First-principles data

rhombohedral ordered NaTa$_{0.5}$Nb$_{0.5}$O$_3$ (space group R3, #146), +3% biaxial strain in the (0001) plane, other dimensions held by HSE06@PBE => calculated band gap 4.52 eV
tetragonal ordered Ta$_{0.5}$Nb$_{0.5}$Se$_4$ (space group P422, #89), -0.75% biaxial strain in the (001) plane by PBE => volume 22.9 Å³/atom
chromium oxybromide, ultrathin sheet by PBE+U => calculated band gap 1.09 eV
hexagonal Ca$_2$BiH (space group P$\bar{6}$m2, #187), at 6 GPa by LDA => mean electron mass 1.02 m_e
rhombohedral InGaSe$_3$ (space group R3c, #161) by PBE => energy of formation -0.42 eV/atom
Sb4AlP5 (space group R3m) by r2SCAN (remark: doubtful: it includes the strain energy of another functional's geometry) => energy of formation 0.06 eV/atom
tetragonal SrLaScO$_4$ (space group I4mm, #107) by r2SCAN+rVV10 => calculated band gap 3.77 eV
tetragonal CuIn$_4$ (space group I4/mmm, #139), +1.5% uniaxial strain along [100] by PET-OMAD-S (machine-learned potential) => volume 22.1 Å³/atom
monoclinic ordered In$_{0.25}$Al$_{0.75}$P$_{0.5}$As$_{0.5}$ (space group Pm, #6), +2.4% biaxial strain in the (001) plane by PBE => volume 24.3 Å³/atom
WMoO6 (space group Imma), +1% biaxial strain in the (100) plane by r2SCAN => lattice constant a 7.477 Å, lattice constant b 7.562 Å, lattice constant c 8.120 Å, density 5.437 g/cm³, mean distance to the nearest neighbour 1.815 Å, shortest distance from Mo to its first shell of neighbours 1.717 Å
monoclinic ordered AgSbS$_{1.5}$Te$_{1.5}$ (space group Cm, #8), on the lattice of Ag2P2S3Te3 by PBEsol => density of states at the Fermi level 0.444 states/eV per atom
hexagonal yttrium oxide (space group P6/mmm, #191), started as P-62m by PBE => volume 18.7 Å³/atom; vs experiment: Y2O3 (Ia-3): volume 14.87 Å³/atom (diffraction)
cubic TiNiGe (space group F$\bar{4}$3m, #216), on the lattice of TiNiSn by TASK => largest spin moment on one atom 0.000 μB
perovskite cesium cadmium fluoride, +2% uniaxial strain along [110] by PBE0@PBE => calculated band gap 6.12 eV
trigonal ordered Ta$_{0.25}$Nb$_{0.75}$Co$_2$ (space group P3m1, #156), no spin by PBEsol => lattice constant a 4.695 Å, lattice constant c 7.657 Å, density 10.58 g/cm³, mean distance to the nearest neighbour 2.471 Å
cubic MoCo$_2$ (space group Fd$\bar{3}$m, #227), +2.4% biaxial strain in the (001) plane by PBE => density of states within about 0.2 eV of the Fermi level 1.553 states/eV per atom, spin polarisation near the Fermi level -34.18 %, largest spin moment on one atom 0.837 μB
orthorhombic HfSi$_2$C$_3$ (space group Imm2, #44) by PET-OMAD-S (machine-learned potential) (remark: without LO-TO splitting) => top optical phonon 869 cm-1
BaBiO2I (space group Cmcm) by SevenNet-0 (machine-learned potential) => lowest optical phonon at the zone centre (negative if imaginary) 41.50 cm⁻¹
TiSiC2 (space group P3m1) by MACE-MPA-0 (machine-learned potential) => elastic constant C44 52.37 GPa, Poisson's ratio (Hill average) 0.316, longitudinal speed of sound in a polycrystal 8.986 km/s, transverse speed of sound in a polycrystal 4.664 km/s, elastic Debye temperature 680.7 K
PtCu2 (space group P-3m1), on the lattice of AuCu2 by PBE => density of states within about 0.2 eV of the Fermi level 0.396 states/eV per atom, mean Fermi velocity 7.635 10⁵ m/s
trigonal NbWSSe$_3$ (space group P3m1, #156), +1% biaxial strain in the (0001) plane, other dimensions held by r2SCAN+rVV10 => density of states within about 0.2 eV of the Fermi level 0.436 states/eV per atom
hexagonal MgCr$_6$Al$_2$GaAs$_3$ (space group P$\bar{6}$m2, #187), -1% biaxial strain in the (0001) plane by PBE => strain normal to the (0001) plane 0.424 %
monoclinic lanthanum scandate (space group P2/m, #10) by HSEsol => calculated band gap 4.27 eV; vs experiment: LaScO3 (Pnma): band gap 6.0 eV (onset of optical conductivity)
tetragonal ordered Si$_{0.5}$Ge$_{0.5}$O$_2$ (space group I4$_1$md, #109) by PBE0@PBE => calculated band gap 5.88 eV
hexagonal YCrGe$_3$ (space group P6$_3$/mmc, #194) by WC => energy of formation -0.42 eV/atom
monoclinic HfTa$_2$C$_3$ (space group C2/m, #12) by PET-OMat-S (machine-learned potential) => energy of formation -0.80 eV/atom
orthorhombic SnCuO$_2$ (space group Imma, #74) by rev-vdW-DF2 => energy of formation -0.95 eV/atom
trigonal Ga$_2$AlSb$_3$ (space group P3m1, #156) by LDA => shear modulus (Hill average) 32.48 GPa, Young's modulus (Hill average) 82.00 GPa, elastic constant C11 106.8 GPa, elastic constant C12 36.74 GPa, elastic constant C13 29.40 GPa
rhombohedral magnesium metasilicate (space group R32, #155) by PBE+D3(BJ) (remark: doubtful: it includes the strain energy of another functional's geometry) => energy of formation -2.67 eV/atom; vs experiment: MgSiO3 (enstatite (α1), Pbca): formation enthalpy -1550 kJ/mol (298 K)
corundum-type indium oxide by HSE06@PBE => calculated band gap 2.65 eV; vs experiment: optical gap 3.7 eV (corundum (α))
orthorhombic Na$_2$MgSiO$_4$ (space group C222$_1$, #20), on the lattice of Na2CdSiO4 by r2SCAN => hole mass (harmonic mean over directions) 3.219 m_e
VFe2Al (space group Fm-3m) by PBEsol => shear modulus (Hill average) 147.8 GPa, Young's modulus (Hill average) 367.4 GPa, Poisson's ratio (Hill average) 0.243, longitudinal speed of sound in a polycrystal 7.876 km/s, transverse speed of sound in a polycrystal 4.587 km/s, elastic Debye temperature 677.0 K